Simulation summary

InSbO$_{2}$S$_{2}$ [Cmmm, No. 65]; LAK; computed E$_{gap}$ 0.36 eV
2H-SnS2 [P-3m1], +0.8% biaxial strain in the (0001) plane; PBEsol+D3; electron effective mass 0.35 m_e
Bi2FeAlO6 [P4/mmm, tetragonal], at 3 GPa; PBE (remark: doubtful); net magnetic moment μ 0.25 μB/atom
Co$_{6}$YCeB$_{4}$ [P6/mmm, No. 191]; PBEsol; lattice parameter a 4.956 Å; lattice constant c 5.980 Å; crystal density 8.171 g cm⁻³; average distance from each atom to its closest neighbor 2.201 Å
cubic BAs [F-43m, No. 216]; WC; atomic volume 13.9 Å^3/atom [lab value: volume 13.63 Å³/atom (diffraction)]
SnTi$_{2}$PbO$_{6}$ [P4mm, No. 99]; WC; atomic volume 12.9 Å^3/atom
Mg$_{2}$PBr [R3m, No. 160], -3% biaxial strain in the (11-20) plane; GW (G0W0 from PBE); computed E$_{gap}$ 1.19 eV
Hg$_{2}$PBr [P3m1, No. 156]; PBEsol+D3(BJ); atomic volume 24.5 Å^3/atom
ordered Ta$_{0.5}$Nb$_{0.5}$O$_{2}$ [Cmmm, No. 65]; PBEsol; density of states N(E) averaged over approximately E$_{F}$ ± 0.2 eV 0.478 states/eV per atom
TaYBr$_{2}$Cl$_{6}$ [P1, No. 1], +1% uniaxial strain along [001]; PBE (remark: doubtful); hole conductivity effective mass (directional harmonic mean) 2.437 m_e
γ-Ge$_{3}$N$_{4}$; PBE+D3; atomic volume 10.4 Å^3/atom
Au$_{2}$Hf [I4/mmm, No. 139]; PBEsol; minimum optical phonon frequency ω$_{min}$ at the Γ point (imaginary modes negative) 98.74 cm-1
MnCs$_{2}$S$_{2}$ [Ibam, No. 72], +2% uniaxial strain along [001]; PBE; lattice parameter a 7.380 Å; cell length b 13.96 Å; lattice constant c 6.656 Å; crystal density 3.729 g cm⁻³; average distance from each atom to its closest neighbor 2.908 Å; d$_{min}$(S–first shell) 2.462 Å [lab value: MnCs2S2 (Ibam): a = 7.589, b = 13.781, c = 6.414 Å (diffraction, on the paper's own axes)]
ordered Zr$_{0.5}$Ti$_{0.5}$Se$_{2}$ [P2/m, No. 10], -1.5% biaxial strain in the (100) plane; PBEsol (remark: doubtful); density of states N(E) averaged over approximately E$_{F}$ ± 0.2 eV 0.189 states/eV per atom
SnGeSi$_{4}$ [C222$_{1}$, No. 20]; PBEsol; hole conductivity effective mass (directional harmonic mean) 0.159 m_e; energy difference ΔE with respect to the Imm2 ordered configuration -8.521 meV/atom
NbZrN$_{2}$ [P4/mmm, No. 123]; WC; density of states at the Fermi level 0.425 states/eV per atom; avg. Fermi velocity v$_{F}$ 8.843 10⁵ m/s; relative energy E$_{rel}$ (reference: P3m1 structure) -447.7 meV/atom
Cu$_{2}$BaSe$_{2}$ [I4/mmm, No. 139]; PBEsol; ΔH$_{f}$ -0.90 eV atom⁻¹
V$_{2}$Ti$_{2}$HfN$_{5}$ [R3m, No. 160]; MACE-MPA-0 (machine-learned potential); ΔH$_{f}$ -1.46 eV atom⁻¹
AlGa$_{2}$In$_{2}$P$_{5}$ [R3m, No. 160], at 1.5 GPa; PBE+D3(BJ); atomic volume 22.0 Å^3/atom
PbSi$_{5}$C$_{5}$Sn [P3m1, No. 156], +0.8% biaxial strain in the (0001) plane; rev-vdW-DF2; lattice parameter a 3.145 Å; lattice constant c 19.43 Å; crystal density 5.249 g cm⁻³; average distance from each atom to its closest neighbor 2.014 Å; d$_{min}$(Sn–first shell) 2.254 Å; maximum first-shell Sn–neighbour separation r$_{max}$ 2.254 Å
ZnHgCdS$_{3}$ [Imm2, No. 44]; Stillinger-Weber (force field) (remark: without LO-TO splitting); highest Γ-point phonon frequency 442 cm-1
NbZrGe$_{2}$Si$_{2}$ [C2, No. 5]; MACE-MPA-0 (machine-learned potential); bulk modulus K 163 GPa
wurtzite CdTe, +2% biaxial strain in the (0001) plane; Stillinger-Weber (force field); atomic volume 35.4 Å^3/atom [lab value: unstrained CdTe (F-43m): volume 34.01 Å³/atom (diffraction)]
GaAlN2 [P3m1], +1.5% biaxial strain in the (0001) plane; PBE; atomic volume 11.4 Å^3/atom